First-principles data

1. Al3As2Sb in Pmn21, (0 1 0)-oriented surface, 12.4 Å slab: HSE06 hybrid DFT mean NN distance 2.482 angstrom, extent of the slab's atomic coordinates along the surface normal 10.83 angstrom, shortest nearest-neighbor distance 2.426 angstrom
2. h-yttrium indate, Ti atom occupying an In lattice site (Ti_In), 1 out of 6: HSE06 hybrid DFT calculated gap between the highest occupied and lowest unoccupied levels 0.000 eV
3. Y3GeTe2 in Immm: DFT (PBEsol) bulk modulus B 68 GPa
4. CsTiSeS2 in P-1, (110) surface, 10.3 Å film: r2SCAN meta-GGA EA 3.66 eV
5. Ga3AlP3As in Pm, neutral Ga-on-P antisite (next to 2 Al and 2 Ga), 32-atom cell: r2SCAN meta-GGA mean outward relaxation of the nearest neighbours around the defect 0.081 angstrom, maximum host-atom displacement 0.214 angstrom
6. AlNTaTi in P-6m2, (11-20)-oriented surface, 7.5 Å slab: DFT (PBEsol) electronic density of states near the Fermi level (within about 0.2 eV) 0.721 states/eV per atom
7. Ir2Rh in P-3m1, (0001) surface, 13.2 Å film: vdW-DF specific surface energy 2.46 J/m^2
8. NbTi in P4/mmm, (1 1 0)-oriented surface, 7.2 Å slab: HSE06 hybrid DFT electronic density of states near the Fermi level (within about 0.2 eV) 1.198 states/eV per atom
9. BHfN4Zr4 in Cm: AM05 electronic density of states near the Fermi level (within about 0.4 eV) 0.273 states/eV per atom
10. AlAs4Ga6Sb3 in Cm, neutral Ga vacancy (V_Ga) (site 6 of 6), 42-site supercell: HSE06 hybrid DFT calculated gap between the highest occupied and lowest unoccupied levels 0.000 eV
11. Ba2Fe2OSe2F2 in I4/mmm, (100) surface, 6.2 Å film: HISS (remark: doubtful: this k-mesh is coarse for a metal) work function 2.93 eV
12. AlAu2BaGa in Cmme, Ni atom occupying an Au lattice site (Ni_Au) (4-fold site), 1 out of 12: DFT (PBEsol) substitution energy E_sub 0.92 eV
13. Sr2Ca2Sn3PbTe8 in C2/m: PET-OMAD-S (machine-learned potential) mixing enthalpy with respect to P2/m SrCaSn2Te4 and P2/m SrCaPb2Te4 -1.258 meV per atom
14. AuCu3-type In3Tm: SCAN+rVV10 formation energy from the elements -0.51 eV per atom
15. PtNi3Si4 in P21/m, (010) surface, 5.1 Å film: r2SCAN meta-GGA mean NN distance 2.253 angstrom, extent of the slab's atomic coordinates along the surface normal 3.372 angstrom, shortest nearest-neighbor distance 2.208 angstrom
16. M'-type gadolinium orthotantalate: DFT (PBEsol) cell parameter a 5.149 angstrom, unit-cell edge length b 5.474 angstrom, c-axis length 5.331 angstrom; vs measured: a = 5.17 Å (on the paper's own axes)
17. AlCu in P21/m, (0 1 0)-oriented surface, 11.9 Å slab: vdW-DF-C09 specific surface energy 1.78 J/m^2
18. InLaSeTe2Zn in Pm: MACE-MPA-0 (machine-learned potential) cell volume per atom 34.8 Å³ per atom
19. TiPdP, (001) film, about 11 Å thick (on the ordered crystal's own axes), with Hf for the outermost Ti: SOGGA work function 3.74 eV
20. Al3Pt2Y in P-3m1, Sn atom occupying an Al lattice site (Sn_Al), 1 out of 27: optB86b-vdW electronic density of states near the Fermi level (within about 0.4 eV) 0.380 states/eV per atom
21. Al2OY4 in I4/mmm, (1 0 0)-oriented surface, 9.1 Å slab: HSE06 hybrid DFT (remark: doubtful: it includes the strain energy of another functional's geometry) specific surface energy 1.16 J/m^2
22. NRhZr3 in Cmcm, (1 1 0)-oriented surface, 6.2 Å slab: HSE06 hybrid DFT (remark: doubtful: it includes the strain energy of another functional's geometry) specific surface energy 2.05 J/m^2
23. beryllium diphosphide in P41212, Li atom occupying a Be lattice site (Li_Be), 1 out of 16: r2SCAN meta-GGA cell parameter a 4.809 angstrom, c-axis length 17.26 angstrom, avg. dopant–NN distance (4 neighbors) 2.380 angstrom, volumetric strain based on volume per atom 1.283 %
24. niobium(II) sulfide in P-3m1, Co atom occupying a Nb lattice site (Co_Nb), 1 out of 18: vdW-DF-C09 (remark: doubtful: it includes the strain energy of another functional's geometry) substitution energy E_sub 1.56 eV